First-principles data

- iron niobium oxide (FeNbO4) [I4_1md]: HSE06 calculated bandgap 3.3 eV [lab value: FeNbO4 (phase not stated): optical gap 2.05 eV (indirect, photoelectrolysis quantum efficiency)]
- TiV2Mo [F-43m]: PBE mean atomic volume 15 Å³/atom
- lithium vanadium oxide (Li3V2O5) [P1]: r2SCAN+U calculated density 3.91 g/cm3, formation energy ΔEcp relative to the most competing phases 28 meV per atom
- K2NiBr6 [C2/m]: r2SCAN+rVV10 formation energy -1.1 eV atom⁻¹
- beta-Li3N: r2SCAN calculated density 1.72 g/cm3, formation energy ΔEcp relative to the most competing phases 8 meV per atom, E_coh per atom 2.82 eV atom⁻¹ [lab value: Li3N (hexagonal, P6/mmm): density 1.27 g/cm³ (298 K)]
- potassium iron fluoride (K3FeF5) [C2/c]: r2SCAN+U calculated density 3.14 g/cm3
- strontium scandium ruthenium oxide (Sr2ScRuO6) [P2_1/c]: r2SCAN mean atomic volume 13 Å³/atom
- lithium titanium vanadium oxide (LiTiVO4) [P4_1]: r2SCAN+U highest magnetic moment on any atom 1.48 μB, μ0M 0.00 T, energy of the lowest non-ferromagnetic order relative to the ferromagnetic state -5 meV per magnetic atom
- lithium lead oxide (Li2PbO2) [Imm2]: r2SCAN net magnetization 0.0 μB/atom
- NaH2BCO5 [P2_1]: r2SCAN+rVV10 calculated density 2.30 g/cm3, formation energy ΔEcp relative to the most competing phases 27 meV per atom, E_coh per atom 5.17 eV atom⁻¹
- epsilon-ZrH2 [I4/mmm]: r2SCAN net magnetization 0.0 μB/atom
- lanthanum manganese oxide (LaMnO3) [P2_1/c]: r2SCAN+U calculated density 6.59 g/cm3 [lab value: LaMnO3 (pseudocubic distorted perovskite, Pnma): density 6.89 g/cm³ (calculated from crystal structure)]
- calcium ruthenium germanide (CaRuGe) [P4/nmm]: r2SCAN mean atomic volume 21 Å³/atom
- lithium thallium bismuth antimonide (Li10Tl5Bi3Sb2) [R-3m]: PBE net magnetization 0.0 μB/atom
- strontium nickel manganese oxide (Sr2NiMnO6) [Fm-3m]: r2SCAN+U highest magnetic moment on any atom 2.83 μB, μ0M 0.31 T, spin polarization ratio at the Fermi energy (absolute value) 99 %, energy of the lowest non-ferromagnetic order relative to the ferromagnetic state 62.8 meV per magnetic atom
- trirutile-type NiTa2O6: r2SCAN highest magnetic moment on any atom 1.66 μB [lab value: ordered moment 1.93 μB (tri-rutile, for Ni, 2 K, neutron powder diffraction)]
- CaTe2 [Pa-3]: HSE06 calculated bandgap 2.6 eV
- manganese tungsten oxide (MnWO4) [I4_1md]: r2SCAN+U calculated density 7.17 g/cm3, formation energy ΔEcp relative to the most competing phases 95 meV per atom [lab value: MnWO4 (huebnerite, P2/c): density 7.12 g/cm³ (natural mineral)]
- rubidium thallium chloride (RbTlCl3) [Fm-3m]: HSE06 calculated bandgap 1.4 eV
- CsCoTe2 [P-1]: r2SCAN+rVV10 calculated lowest direct bandgap 0.56 eV
- BPO4 [Pc]: r2SCAN calculated density 2.82 g/cm3, formation energy ΔEcp relative to the most competing phases 7 meV per atom, E_coh per atom 5.93 eV atom⁻¹ [lab value: BPO4 (tetragonal, I-4): density 2.807 g/cm³ (X-ray density, hydrothermally grown)]
- Rb2Ag4S3 [C2/m]: HSE06 calculated bandgap 0.9 eV
- potassium ruthenium oxide (KRuO3) [R-3]: PBE highest magnetic moment on any atom 0.99 μB, μ0M 0.00 T, energy of the lowest non-ferromagnetic order relative to the ferromagnetic state -27 meV per magnetic atom
- Sc3Co4Al [I4/mmm]: r2SCAN calculated density 5.73 g/cm3, E_coh per atom 4.65 eV atom⁻¹, total density of states (TDOS) at EF 0.294 per eV per atom